First-principles data

GdAl23GeSi5O48 [P1] / r2SCAN meta-GGA / incompressibility 197 GPa
HfNbN2 [P-3m1] / DFT (PBEsol) / shear modulus μ 141 GPa / modulus of elasticity 365 GPa
Sr6Mn2TiGe3O18 [P3m1] / r2SCAN meta-GGA / V/N 11.1 Å³ per atom
Mg2HfSn3I14 [P1] / HSE06 hybrid DFT / V/N 44.7 Å³ per atom
V3W13SnAs [Amm2] / r2SCAN meta-GGA / density ρ 15.58 g/cm³ / E_compound − E_competing phases 83 meV per atom / atomization energy per atom 6.91 eV per atom / DOS at EF 0.47 per eV per atom
ZnBeO2 [Pmc21] / r2SCAN meta-GGA / V/N 9.1 Å³ per atom
Sc2Si3 [Cmcm], (131) surface / r2SCAN meta-GGA / surface formation energy 0.86 J/m2
Li3Mn3O8 [P4332] / r2SCAN meta-GGA / largest atomic magnetic moment 2.32 Bohr magnetons / spontaneous magnetization 0.71 T / E(lowest non-FM order) − E(FM) 28 meV per magnetic atom
TaW2Au [P4/nmm] / r2SCAN meta-GGA / V/N 16.6 Å³ per atom
tin(II) telluride [Cmcm] / r²SCAN+rVV10 / V/N 31.6 Å³ per atom; vs experimental value: SnTe (Fm-3m): volume = 31.55 Å³/atom (diffraction)
Cs2PtSn3 [P-62m] / r²SCAN+rVV10 / V/N 39.1 Å³ per atom
TiPd5Au4 [Cmmm] / r2SCAN meta-GGA / density ρ 14.26 g/cm³ / E_compound − E_competing phases 13 meV per atom / atomization energy per atom 4.19 eV per atom / DOS at EF 0.32 per eV per atom
HgCd [P63/mmc] / r²SCAN+rVV10 / V/N 22.5 Å³ per atom
Ti9Be4C9 [R-3m] / r2SCAN meta-GGA / shear modulus μ 205 GPa / modulus of elasticity 479 GPa
ZnBePN3 [Cc] / r2SCAN meta-GGA / incompressibility 213 GPa
Ca2Zr3O8(0 2 -1) surface [P-1] / r2SCAN meta-GGA / surface formation energy 0.90 J/m2